First-principles data

crystal & symmetry & system & functional & remark & result & experiment \\
\hline
HfTa3C2 & P-3m1 & - & r2SCAN, Reuss's bound at 300 K & - & r2SCAN Reuss-averaged bulk modulus at 300 K 227.9 GPa & - \\
Au₁₁Mn₃ & C2/m, #12 & (100) slab & DFT-r2SCAN & - & work function 4.81 eV & - \\
AsP₂Sr₃ & P-62m, #189 & - & TASK & - & calculated TASK lowest direct band gap minus fundamental band gap 0.62 eV & - \\
Au₂Y₅ & C2/c, #15 & - & r2SCAN, with independent particles & - & k_film(248 nm) 1.40; film n at 248 nm 1.67 & - \\
B2S3 & P21/c & - & G0W0 with the Bethe-Salpeter equation (from r2SCAN) & - & lowest G₀W₀-BSE excitation energy at Q = 0 3.22 eV; calculated Eb of the optical-gap exciton 0.80 eV & - \\
NZnZr₃ & Cmcm, #63 & - & DFT-r2SCAN & - & r2SCAN Fermi-surface spread of the superconducting gap Δk, including any spin-orbit correction 62 %; intrinsic London penetration depth from r²SCAN, with any correction for spin-orbit coupling 74 nm; clean-limit coherence length (r2SCAN, with any SOC correction) 189 nm; λ × mean-squared phonon energy from r2SCAN (SOC correction included, if any) 254 meV²; logarithmic average phonon frequency ω_log in r2SCAN, including any spin-orbit correction 16.9 meV & - \\
Hf2NbAl & Cmcm & (010) surface & DFT-r2SCAN & - & work function 4.56 eV & - \\
BeCu₂GeS₄ & I-4, #82 & gap: HSE06, wavelength: 589, thickness: 500 & an independent-particle absorption spectrum (r2SCAN, shifted to HSE06's gap) & - & calculated optical absorption edge minus bandgap 0.24 eV; n(589 nm) 2.83; Δn(589 nm) 0.011 & - \\
cobalt chromite spinel & - & - & DFT-HSE06 & without scattering by spins & 300 K lattice thermal conductivity (LTC) along a from the Peierls–Boltzmann equation using HSE06 54.60 W m⁻¹ K⁻¹; κph,b (300 K, HSE06 BTE) 54.60 W m⁻¹ K⁻¹; lattice thermal cond. κ_latt ∥ c (T = 300 K, HSE06, Boltzmann eq.) 54.60 W m⁻¹ K⁻¹; directionally averaged lattice thermal conductivity κL of the isotopically pure crystal at 300 K from the HSE06 phonon BTE 55.29 W m⁻¹ K⁻¹; κL along the highest-κL direction (BTE, HSE06, 300 K) 54.60 W m⁻¹ K⁻¹ & - \\
RuTm₆Zn₅ & Cmmm, #65 & - & DFT-r2SCAN & - & ξ_clean (r²SCAN) 1943 nm; clean-limit London penetration depth (r2SCAN) 69 nm; electron–phonon coupling constant times mean square phonon energy in r2SCAN 66 meV²; logarithmic average phonon frequency ω_log in r2SCAN 10.9 meV & - \\
hexavanadium tridecaoxide & C2/m, #12 & (001) slab & DFT-r2SCAN & - & surface energy σ 0.40 J m-2 & - \\
tin tungstate & Pnna, #52 & - & DFT-HSE06 & - & calculated band gap Eg 2.11 eV & band gap 1.7 eV (α (orthorhombic), indirect, approximate) \\
AgGaO₈S₂ & C2/m, #12 & - & DFT-HSE06 & - & magnetic moment per atom 0.00 Bohr magnetons per atom & - \\
1:2 ordered perovskite barium magnesium niobate & - & - & DFT-r2SCAN & - & volume per atom 13.7 A^3/atom & volume 13.65 Å³/atom (diffraction) \\
L10 CuNi & P4/mmm, #123 & - & DFT-r2SCAN & - & shear modulus μ 71 GPa; elastic modulus (E) 189 GPa & Cu0.5Ni0.5 (alloy, Fm-3m): Young's modulus 200 GPa (film, homogeneous annealed foil, (111) texture, in-plane, microtensile test) \\
CuOSc₃ & Cmcm, #63 & (131) slab & DFT-r2SCAN & - & surface energy σ 1.43 J m-2 & - \\
Ba2ZnSb2 & Ibam & - & strained cells' stresses (r2SCAN) & - & input longitudinal modulus for the AMSET calculation 60 GPa & - \\
LaBO3 & Pnma & temperature: 300 & Boltzmann equation in PET-MAD, on a structure that the potential relaxed and DFT didn't & - & κC/(κP + κC) at 300 K (phonon BTE, ML potential) 9.36 %; relative contribution of four-phonon processes to the scattering of heat-carrying modes at 300 K, from the Boltzmann transport equation with a machine-learned potential 6.8 %; phonon MFP at 50% of cumulative κL at 300 K from the Boltzmann transport equation with an MLIP 12.8 nm; MLIP lattice thermal conductivity in the a direction at 300 K from the phonon BTE 3.18 W m⁻¹ K⁻¹; MLIP-BTE κl ∥ b at 300 K 3.36 W m⁻¹ K⁻¹; c-axis lattice thermal conductivity at 300 K from the Boltzmann transport equation with a machine-learned potential 3.46 W m⁻¹ K⁻¹ & - \\
L21 MgNi₂Sb & - & (221) slab, NSP calculation & r2SCAN+rVV10 & perhaps lowered by a distortion & surface energy σ 1.14 J m-2 & - \\
Ga₂InNd₂ & P4/mbm, #127 & - & r2SCAN+rVV10 & - & volumetric mass density 7.33 g/cm³; ΔE vs. competing phases 12 meV per atom; total DOS at the Fermi energy 0.66 per eV per atom & - \\
VWNi6 & P4/mmm & - & DFT-r2SCAN & - & formation energy per atom -0.13 eV atom⁻¹ & - \\
CuN₂P & I-42d, #122 & - & rev-vdW-DF2 & - & formation energy per atom -0.23 eV atom⁻¹ & - \\
EuGeLi₂Se₄ & I-42m, #121 & - & DFT-r2SCAN & - & volume per atom 23.7 A^3/atom & - \\
MgSSeZn & P3m1, #156 & - & Boltzmann equation in r2SCAN & - & proportion of κL due to wave-like phonon tunnelling at 300 K (Boltzmann equation, r2SCAN) 0.40 %; ratio of κL in the most conductive direction to that in the least conductive at 300 K (Boltzmann transport, r²SCAN) 1.38; κ_lat along the lowest-conductivity axis (T = 300 K, BTE, r²SCAN) 13.62 W m⁻¹ K⁻¹; mean phonon Γ/ω at 300 K (r2SCAN BTE) 1.03 %; Tr(κL)/3 (r2SCAN, T = 300 K) 17.1 W m⁻¹ K⁻¹ & - \\